Calculated properties

formula, symmetry, system, method, remark, result, measured
niobium phosphide, I41md, -0.5% (001) biaxial strain, r2SCAN, without LO-TO splitting, highest phonon wavenumber at q = 0 (without LO–TO splitting) 390 cm^-1, "unstrained NbP (I41md): highest zone-centre phonon = 391 cm⁻¹ (single crystal, Raman at room temperature)"
MoWO6, P4mm, -, LAK, -, volume 14.3 Å^3/atom, -
AgSbO2, P4mm, -, r2SCAN+rVV10, -, electron band mass 0.45 m_e, -
MgGeZn2O4, Ima2, -, PBEsol, -, electron band mass 0.79 m_e, -
LiAlNb2O6, Pmm2, at 4 GPa, PBEsol, -, N(E) within ~0.2 eV of E_F 0.410 states/eV per atom, -
C15 ScAl2, Fd-3m, "ε_[111] = -1.5%, uniaxial", PET-OMAD-S (machine-learned potential), -, volume 17.6 Å^3/atom, -
CdZn3STe3, Pm, +1% (001) biaxial strain, PBE, -, volume 28.9 Å^3/atom, -
In2TeS, Fmmm, +1% (010) biaxial strain, r2SCAN, -, maximum first-shell bond length around tellurium 2.822 angstrom; (010) out-of-plane strain -0.679 %, -